Computed values

Sr2Pd4GeAs3 (C222) by GGA-PBEsol → density of states within about 0.4 eV of the Fermi energy 0.516 states/eV per atom
TiTe4, (110) film, about 14 Å thick, with Se for the outermost Te by HSE → WF 4.65 eV
CaYPd5Si2 (P4/mmm), La substituting for Y, 1 in 4 by r²SCAN → lattice parameter along the a axis 4.195 Å, c-axis lattice parameter 8.834 Å, avg. dopant–NN distance (16 neighbors) 3.198 Å, ΔV_atom/V_atom 1.115 %
TaAu4 (C2/m), neutral Au-on-Ta antisite defect (Au_{Ta}), 30-atom supercell by r2SCAN+SOC → density of states within about 0.4 eV of the Fermi energy 0.469 states/eV per atom
orthorhombic MgGeN2 (Pna21), As substituting for Mg, 12.5% As by HSE → computed maximum gap around the Fermi energy 1.497 eV, computed E_gap (HOMO-LUMO) 1.497 eV, total magnetization of the cell 1 μB, largest local spin magnetic moment μ_spin 0.235 μB; vs lab value: MgGeN2 (Pna21): band gap 4.28 eV (film, optical transmittance)
Ag2In2GeO6 (C2/m) by v2-sregTM → computed maximum gap around the Fermi energy 0.733 eV, computed E_gap (HOMO-LUMO) 0.733 eV
Cd2Hg2S3Te (Pm) by r²SCAN → lattice parameter along the a axis 7.023 Å, cell parameter along the b axis 4.289 Å, c-axis lattice parameter 7.445 Å
Y2ZnSn (P21/m) by HSE → density of states within about 0.2 eV of the Fermi energy 0.725 states/eV per atom
Y2RuCo (110) surface (Fm-3m), thickness t = 11.8 Å by r²SCAN (remark: doubtful) → WF 3.41 eV
rock salt niobium carbide (Fm-3m), Al substitutional on Nb (Al_{Nb}), on 1 of 27 sublattice sites by r²SCAN → lattice parameter along the a axis 4.474 Å, avg. dopant–NN distance (6 neighbors) 2.187 Å, ΔV_atom/V_atom -0.511 %
Zr2Ga (P63/mmc), (10-10) surface, 8.3 Å film by PET-OMat-S (machine-learned potential) → surface energy γ 1.75 J/m2
RuPS (001) surface (P21/c), thickness t = 5.4 Å by BLYP (remark: doubtful: it includes the strain energy of another functional's geometry) → surface energy γ 0.55 J/m2